DFT results

NiP2O6 (nickel(II) metaphosphate) (space group C2/c) | r2SCAN meta-GGA | a: 11.59 Å | b lattice parameter: 8.204 Å | c-axis lattice parameter: 9.840 Å
Co1 Ni2 Si6 (space group I4/mmm) | DFT (PBE) | a: 3.823 Å | c-axis lattice parameter: 16.14 Å | ρ_calc: 4.854 g cm⁻³ | mean nearest-neighbour distance: 2.324 Å | smallest interatomic separation: 2.319 Å
S4 Sn3 Te4 Ti1 (space group R3m) | DFT (PBEsol) | a: 7.819 Å | c-axis lattice parameter: 18.78 Å
Cd1 S2 Zn1 (space group P3m1), As substitutional on S (site 1 of 6), 5.56% As doping | DFT (PBEsol) | a: 3.945 Å | c-axis lattice parameter: 19.59 Å | mean dopant–neighbour distance over the 4 closest atoms: 2.416 Å | change in average atomic volume: 0.809 %
Ca6AuMg (space group C2/m) | DFT (PBE) | a: 12.43 Å | b lattice parameter: 5.801 Å | c-axis lattice parameter: 8.149 Å | ρ_calc: 2.757 g cm⁻³ | mean nearest-neighbour distance: 3.180 Å | conventional unit cell angle β: 108.8 deg
monoclinic GaAlO3 | DFT (PBE) | a: 12.16 Å | b lattice parameter: 2.992 Å | c-axis lattice parameter: 5.785 Å | ρ_calc: 4.710 g cm⁻³ | mean nearest-neighbour distance: 1.866 Å | conventional unit cell angle β: 104.3 deg
Mo2 S1 Se3 (space group P3m1), In substitutional on Mo (next to 6 Se), 25% In-doped, under -0.75% (0001) epitaxial strain | PBE+D3(BJ) | a: 3.221 Å | c-axis lattice parameter: 13.01 Å | mean dopant–neighbour distance over the 6 closest atoms: 2.770 Å | change in average atomic volume: 3.267 %
6R-calcium disilicide (space group R-3m) | r2SCAN meta-GGA | a: 3.871 Å | c-axis lattice parameter: 30.27 Å; vs experiment: a = 3.856, c = 30.652 Å (6R polytype, hexagonal setting, powder X-ray diffraction with LaB6 standard)
diamond cubic elemental silicon | DFT (PBE) | a: 5.471 Å | ρ_calc: 2.279 g cm⁻³ | mean nearest-neighbour distance: 2.369 Å | Si–neighbour distance averaged over the 4 closest atoms: 2.369 Å; vs experiment: a = 5.431 Å (diamond, 298 K), density = 2.33 g/cm³ (diamond type)
Pt1 Si4 Ti1 Zr2 (space group Pm) | DFT (PBE) | a: 5.083 Å | b lattice parameter: 3.733 Å | c-axis lattice parameter: 7.068 Å
TiMo3N4 (space group P-3m1), B substituting for N (next to 3 Mo and 3 Ti), under +2% of biaxial strain in the (0001) plane, 25% B | DFT-LDA | a: 2.867 Å | c-axis lattice parameter: 11.18 Å | mean dopant–neighbour distance over the 6 closest atoms: 2.205 Å | change in average atomic volume: 1.831 %
Ge1 Si1 (space group Pm), Al substitutional on Si (site 3 of 6), on 1 of 12 sublattice sites | DFT (PBE) | a: 6.885 Å | b lattice parameter: 3.982 Å | c-axis lattice parameter: 9.791 Å | mean dopant–neighbour distance over the 4 closest atoms: 2.449 Å | change in average atomic volume: 1.275 %
FeB-type hafnium monosilicide | DFT (PBEsol) | a: 6.842 Å | b lattice parameter: 3.765 Å | c-axis lattice parameter: 5.210 Å; vs experiment: a = 6.889, b = 3.772, c = 5.223 Å (diffraction, on the paper's own axes)
IrPtCu (space group P3m1) | DFT (PBE) | a: 2.730 Å | c-axis lattice parameter: 6.591 Å | ρ_calc: 17.59 g cm⁻³ | mean nearest-neighbour distance: 2.652 Å | Pt–neighbour distance averaged over the 12 closest atoms: 2.733 Å
Al2 Li1 Rh1 (space group Fm-3m), Cd substitutional on Al, on 1 of 16 sublattice sites | DFT (PBEsol) | a: 6.029 Å | mean dopant–neighbour distance over the 8 closest atoms: 2.661 Å | change in average atomic volume: 1.369 %
C15 ZrV2 (space group Fd-3m) | DFT (PBE) | a: 7.357 Å; vs experiment: a = 7.43 Å (MgCu2 type)
C1 Hf2 N1 (space group C2), Se substitutional on C (site 3 of 3), on 1 of 9 sublattice sites | DFT (PBE) | a: 5.686 Å | b lattice parameter: 9.858 Å | c-axis lattice parameter: 5.682 Å | mean dopant–neighbour distance over the 6 closest atoms: 2.529 Å | change in average atomic volume: 3.285 %
Ga4GeS8 (space group C2/m), As substituting for S (next to 2 Ga and 1 Ge), 1 in 24 | DFT (PBE) | a: 17.56 Å | b lattice parameter: 3.617 Å | c-axis lattice parameter: 12.72 Å | mean dopant–neighbour distance over the 3 closest atoms: 2.505 Å | change in average atomic volume: -1.608 %
TiO2 (titanium(IV) oxide) (space group Pnma) | DFT (PBE) | a: 5.986 Å | b lattice parameter: 3.776 Å | c-axis lattice parameter: 9.061 Å
HfNi2Si2 (space group I4/mmm), Co substituting for Ni, 1 in 10 | DFT (PBEsol) | a: 3.709 Å | c-axis lattice parameter: 9.599 Å | mean dopant–neighbour distance over the 4 closest atoms: 2.230 Å | change in average atomic volume: -0.121 %
Fe1 Hg1 Pt2 (space group P4/mmm) | DFT (PBE) | a: 2.879 Å | c-axis lattice parameter: 7.771 Å | ρ_calc: 16.67 g cm⁻³ | mean nearest-neighbour distance: 2.707 Å | smallest interatomic separation: 2.649 Å
Bi2O2Se (bismuth oxyselenide) (space group I4/mmm) | DFT (PBE) | a: 3.927 Å | c-axis lattice parameter: 12.40 Å | ρ_calc: 9.185 g cm⁻³ | mean nearest-neighbour distance: 2.538 Å | smallest interatomic separation: 2.342 Å; vs experiment: a = 3.88, c = 12.16 Å (tetragonal layered)
L21 NbFe2Al | DFT (PBE) | a: 5.908 Å
Hf1 N2 Zr1 (space group P-6m2), P substitutional on N (site 2 of 4), 4.17% P doping | r2SCAN meta-GGA | a: 3.183 Å | c-axis lattice parameter: 21.97 Å | mean dopant–neighbour distance over the 6 closest atoms: 2.428 Å | change in average atomic volume: 2.180 %
monoclinic bismuth vanadium tetraoxide | r2SCAN meta-GGA | a: 7.254 Å | b lattice parameter: 11.62 Å | c-axis lattice parameter: 5.130 Å; vs experiment: a = 5.19, b = 11.7, c = 5.09 Å (monoclinic clinobisvanite, X-ray diffraction, on the paper's own axes)
Hf1 S4 Sn1 (space group P3m1), Sb substitutional on Sn, 25% Sb doping | PBE+D3(BJ) | a: 3.640 Å | c-axis lattice parameter: 11.69 Å | mean dopant–neighbour distance over the 6 closest atoms: 2.624 Å | change in average atomic volume: 0.406 %
Ba2 La1 O6 Sb1 (space group R-3) | DFT (PBE) | a: 6.185 Å | c-axis lattice parameter: 14.95 Å
Ga1 In1 N1 Sb1 (space group P3m1) | DFT (PBEsol) | a: 3.875 Å | c-axis lattice parameter: 6.588 Å | ρ_calc: 6.209 g cm⁻³ | mean nearest-neighbour distance: 2.183 Å | smallest interatomic separation: 1.933 Å
Hf1 S2 Te2 Zr1 (space group Pm), As substitutional on S (site 2 of 4), 25% As doping | r²SCAN+D3(BJ) | a: 6.574 Å | b lattice parameter: 3.755 Å | c-axis lattice parameter: 13.06 Å | mean dopant–neighbour distance over the 3 closest atoms: 2.616 Å | change in average atomic volume: -0.744 %
N6 Ti5 Zr1 (space group C2/m) | DFT (PBEsol) | a: 13.19 Å | b lattice parameter: 3.020 Å | c-axis lattice parameter: 6.045 Å | ρ_calc: 5.873 g cm⁻³ | mean nearest-neighbour distance: 2.085 Å | conventional unit cell angle β: 103.3 deg
TiRu2Al (space group P4/mmm), Ag substituting for Ru, 6.25% Ag | DFT (PBEsol) | a: 3.027 Å | c-axis lattice parameter: 6.015 Å | mean dopant–neighbour distance over the 8 closest atoms: 2.694 Å | change in average atomic volume: 0.834 %
Al1 Ga3 Sb4 (space group R3m), Zn substitutional on Al, on 1 of 4 sublattice sites | DFT (PBEsol) | a: 4.319 Å | c-axis lattice parameter: 42.47 Å | mean dopant–neighbour distance over the 4 closest atoms: 2.598 Å | change in average atomic volume: -0.576 %